| Crystal | Symmetry | System | Method | Result | lab value |
|---|---|---|---|---|---|
| Ga<sub>3</sub>Co<sub>2</sub>Ca | Cmcm, orthorhombic | - | DFT-PBE | atomic volume 16.5 A^3/atom | - |
| ordered Si<sub>0.5</sub>Sn<sub>0.5</sub> | P3m1, trigonal | (11-20) in-plane biaxial strain of -2% | MACE-MPA-0 (machine-learned potential) | atomic volume 26.8 A^3/atom | - |
| TbNiAu₂Cu₈ | P6₃/mmc | - | DFT-PBE | a 4.960 Å; c-axis length 16.05 Å | - |
| Al<sub>3</sub>B<sub>5</sub>N<sub>6</sub>P<sub>2</sub> | P3m1, trigonal | - | HSE06@PBE | calculated energy gap 0.56 eV | - |
| YScInN3 | P3m1 | - | DFT-PBE | calculated energy gap 1.18 eV | - |
| simple cubic tin | - | - | rev-vdW-DF2 | atomic volume 29.2 A^3/atom | Sn (I41/amd): volume = 27.05 Å³/atom (diffraction) |
| InCu<sub>2</sub>AlO<sub>4</sub> | C2/m, monoclinic | - | DFT-PBEsol | average electron effective mass 0.51 m₀ | - |
| α-quartz SiO2 | P3221 | +1.2% biaxial strain in the (0001) plane | DFT-PBEsol | wavenumber of the lowest-lying optical phonon at the Brillouin zone centre (negative if imaginary) 113.3 cm-1; relative permittivity ε<sub>r</sub> (electronic contribution, averaged over directions) 2.450; directionally averaged long-wavelength refractive index 1.565; birefringence Δn (n<sub>e</sub> − n<sub>o</sub>) 0.006 | unstrained SiO2 (quartz, P3121): refractive index = 1.543 (single crystal, at 755 nm), size of the birefringence = 0.00918 (single crystal, at 550 nm); unstrained SiO2 (α-quartz, P3121): electronic permittivity = 2.4 |